{"compound": "KNaLi6Pb2O8", "space_group": "P1", "method": "DFT (PBEsol)", "theoretical largest eigenvalue gap in the neighborhood of the Fermi level [eV]": 1.844, "theoretical occupied-unoccupied gap [eV]": 1.570}
{"compound": "AlGa₂N₃", "space_group": "I4̄m2", "system": "tin dopant on an aluminum site, 1-in-5 replacement", "method": "DFT-LDA", "theoretical largest eigenvalue gap in the neighborhood of the Fermi level [eV]": 2.037, "theoretical occupied-unoccupied gap [eV]": 0.000, "lab value": "AlGa2N3 (alloy, P63mc): band gap = 4.09 eV (film, photoluminescence peak)"}
{"compound": "wurtzite ZnTe", "system": "neutral interstitial oxygen atom, 36-atom host supercell", "method": "DFT (PBE)", "theoretical largest eigenvalue gap in the neighborhood of the Fermi level [eV]": 1.364, "theoretical occupied-unoccupied gap [eV]": 1.364, "lab value": "ZnTe (P63mc): band gap = 2.3 eV (nanostructure, micro-photoluminescence of single nanowires at room temperature)"}
{"compound": "LiBO2", "space_group": "I-42d", "method": "HSE06@PBE", "theoretical largest eigenvalue gap in the neighborhood of the Fermi level [eV]": 9.201, "theoretical occupied-unoccupied gap [eV]": 9.201, "lab value": "LiBO2 (P21/c): optical gap = 7.56 eV (vacuum-UV transmission cutoff)"}
{"compound": "Al4P2AsSb", "space_group": "P-42m", "system": "neutral Al vacancy, 32-atom cell", "method": "DFT (PBE)", "theoretical largest eigenvalue gap in the neighborhood of the Fermi level [eV]": 0.370, "theoretical occupied-unoccupied gap [eV]": 0.000}
{"compound": "CuPt-ordered GaAlAs2", "space_group": "R3m", "system": "In substituting for Al, 1 in 7", "method": "PBE+D3(BJ)", "theoretical largest eigenvalue gap in the neighborhood of the Fermi level [eV]": 0.740, "theoretical occupied-unoccupied gap [eV]": 0.740}
{"compound": "LiO", "space_group": "P-62m", "system": "neutral Li vacancy (site 1 of 2), 36-atom cell", "method": "SCAN", "theoretical largest eigenvalue gap in the neighborhood of the Fermi level [eV]": 2.789, "theoretical occupied-unoccupied gap [eV]": 0.000, "lab value": "undoped LiO (P63/mmc): optical gap = 3.0 eV (powder, 295 K, UV/Vis diffuse reflectance)"}
{"compound": "InNaCs₂F₆ double perovskite", "method": "r²SCAN+rVV10", "theoretical largest eigenvalue gap in the neighborhood of the Fermi level [eV]": 6.091, "theoretical occupied-unoccupied gap [eV]": 6.091}
{"compound": "ordered Cd₀.₅Mg₀.₂₅Zn₀.₂₅S₀.₇₅Te₀.₂₅", "space_group": "Pm", "method": "HSE06 hybrid DFT", "theoretical largest eigenvalue gap in the neighborhood of the Fermi level [eV]": 2.068, "theoretical occupied-unoccupied gap [eV]": 2.068}
{"compound": "ordered HfGe₀.₅Si₀.₅O₄", "space_group": "C2", "method": "HSE06@PBE", "theoretical largest eigenvalue gap in the neighborhood of the Fermi level [eV]": 6.344, "theoretical occupied-unoccupied gap [eV]": 6.344}
{"compound": "CdS", "space_group": "I-4m2", "system": "neutral S interstitial, under -0.5% of biaxial strain in the (001) plane, 32-atom cell", "method": "PBE0@PBE", "theoretical largest eigenvalue gap in the neighborhood of the Fermi level [eV]": 2.268, "theoretical occupied-unoccupied gap [eV]": 2.268, "lab value": "undoped CdS (phase not stated): band gap = 2.42 eV (direct, bulk)"}
{"compound": "monoclinic Ga₂O₃", "system": "tin dopant on a gallium site (4-fold site), x_Sn = 8.33%", "method": "DFT-LDA", "theoretical largest eigenvalue gap in the neighborhood of the Fermi level [eV]": 1.484, "theoretical occupied-unoccupied gap [eV]": 0.000, "lab value": "undoped Ga2O3 (C2/m): band gap = 4.8 eV"}
{"compound": "ordered Mg₀.₅Zn₀.₅O", "space_group": "R3̄m", "method": "LAK", "theoretical largest eigenvalue gap in the neighborhood of the Fermi level [eV]": 3.353, "theoretical occupied-unoccupied gap [eV]": 3.353, "lab value": "Mg0.5Zn0.5O (alloy): band gap = 4.5 eV (film, metastable solid solution)"}
{"compound": "wurtzite GaAs", "space_group": "P6₃mc", "system": "aluminum dopant on a gallium site, 1-in-24 replacement", "method": "r²SCANh", "theoretical largest eigenvalue gap in the neighborhood of the Fermi level [eV]": 1.619, "theoretical occupied-unoccupied gap [eV]": 1.619, "lab value": "undoped GaAs (cubic, F-43m): band gap = 1.42 eV (direct)"}
{"compound": "Al2PAs", "space_group": "Cm", "system": "neutral As vacancy (site 3 of 3), 48-atom cell", "method": "DFT (PBEsol)", "remark": "doubtful: the moment doesn't fit the electron count, so bands are partly filled on this k-mesh", "theoretical largest eigenvalue gap in the neighborhood of the Fermi level [eV]": 0.535, "theoretical occupied-unoccupied gap [eV]": 0.000}
{"compound": "VTlO₃", "space_group": "Pbcm", "method": "HSEsol", "theoretical largest eigenvalue gap in the neighborhood of the Fermi level [eV]": 3.926, "theoretical occupied-unoccupied gap [eV]": 3.926}
{"compound": "GeSi₂O₆", "space_group": "C2", "system": "neutral oxygen vacancy (site 3 of 3), 36-atom host supercell", "method": "HSE06@PBE", "theoretical largest eigenvalue gap in the neighborhood of the Fermi level [eV]": 5.821, "theoretical occupied-unoccupied gap [eV]": 5.821}
{"compound": "TiSi₃O₈", "space_group": "C2/m", "system": "neutral oxygen vacancy (site 2 of 3), 36-atom host supercell", "method": "LAK", "remark": "doubtful", "theoretical largest eigenvalue gap in the neighborhood of the Fermi level [eV]": 1.148}
{"compound": "Hf₃SrBa₂O₉", "space_group": "Cmmm", "system": "fluorine dopant on an oxygen site (site 4 of 4), 1-in-18 replacement", "method": "DFT (PBE)", "theoretical largest eigenvalue gap in the neighborhood of the Fermi level [eV]": 3.688, "theoretical occupied-unoccupied gap [eV]": 0.000}
{"compound": "In2Ga3AlN6", "space_group": "P3m1", "method": "B3LYP", "theoretical largest eigenvalue gap in the neighborhood of the Fermi level [eV]": 2.154, "theoretical occupied-unoccupied gap [eV]": 2.154}
{"compound": "Al8As7Sb", "space_group": "C2", "system": "Sn substituting for As (site 1 of 4), 7.14% Sn", "method": "BLYP", "theoretical largest eigenvalue gap in the neighborhood of the Fermi level [eV]": 1.207, "theoretical occupied-unoccupied gap [eV]": 0.000}
{"compound": "rutile GeO₂", "space_group": "P4₂/mnm", "system": "(001) biaxial strain, ε∥ = -2%", "method": "HSE06@PBE", "theoretical largest eigenvalue gap in the neighborhood of the Fermi level [eV]": 3.657, "theoretical occupied-unoccupied gap [eV]": 3.657, "lab value": "unstrained GeO2 (rutile, P42/mnm): band gap = 4.6 eV"}
{"compound": "Al₅GaN₆", "space_group": "P3m1", "method": "HSE06@PBE", "theoretical largest eigenvalue gap in the neighborhood of the Fermi level [eV]": 4.834, "theoretical occupied-unoccupied gap [eV]": 4.834}
{"compound": "cubic TiSrO₃", "system": "niobium dopant on a titanium site, 1-in-8 replacement", "method": "AM05", "theoretical largest eigenvalue gap in the neighborhood of the Fermi level [eV]": 1.845, "theoretical occupied-unoccupied gap [eV]": 0.000, "lab value": "undoped TiSrO3 (perovskite, Pm-3m): band gap = 3.3 eV"}
{"compound": "ordered YGa₀.₅Al₀.₅O₃", "space_group": "R3", "method": "HSE06@PBE", "theoretical largest eigenvalue gap in the neighborhood of the Fermi level [eV]": 6.170, "theoretical occupied-unoccupied gap [eV]": 6.170}
{"compound": "ordered GeS₀.₅Te₀.₅", "space_group": "Cm", "method": "DFT (PBEsol)", "theoretical largest eigenvalue gap in the neighborhood of the Fermi level [eV]": 0.374, "theoretical occupied-unoccupied gap [eV]": 0.374}
{"compound": "ordered Hf₀.₇₅Zr₀.₂₅O₂", "space_group": "Amm2", "method": "HSE06@PBE", "theoretical largest eigenvalue gap in the neighborhood of the Fermi level [eV]": 6.385, "theoretical occupied-unoccupied gap [eV]": 6.385}
{"compound": "ordered In₀.₅Al₁.₅O₃", "space_group": "R3", "system": "zinc dopant on an aluminum site (site 2 of 3), 1-in-12 replacement", "method": "DFT (PBEsol)", "theoretical largest eigenvalue gap in the neighborhood of the Fermi level [eV]": 3.421, "theoretical occupied-unoccupied gap [eV]": 0.000}
{"compound": "GeSi₂N₄", "space_group": "Imma", "method": "PBEsol0", "theoretical largest eigenvalue gap in the neighborhood of the Fermi level [eV]": 3.876, "theoretical occupied-unoccupied gap [eV]": 3.876}
{"compound": "Ba2HfZrO6", "space_group": "Fm-3m", "system": "neutral Zr-on-Hf antisite, 40-atom cell", "method": "DFT (PBEsol)", "theoretical largest eigenvalue gap in the neighborhood of the Fermi level [eV]": 3.291, "theoretical occupied-unoccupied gap [eV]": 3.291}
{"compound": "ScGe₂SbTe₅", "space_group": "P3m1", "system": "neutral scandium on the antimony site, 36-atom host supercell", "method": "DFT-LDA", "theoretical largest eigenvalue gap in the neighborhood of the Fermi level [eV]": 0.609, "theoretical occupied-unoccupied gap [eV]": 0.609}
{"compound": "galena (PbS)", "space_group": "Fm3̄m", "method": "HSEsol", "theoretical largest eigenvalue gap in the neighborhood of the Fermi level [eV]": 0.846, "theoretical occupied-unoccupied gap [eV]": 0.846, "lab value": "band gap = 0.41 eV (cubic, 298 K)"}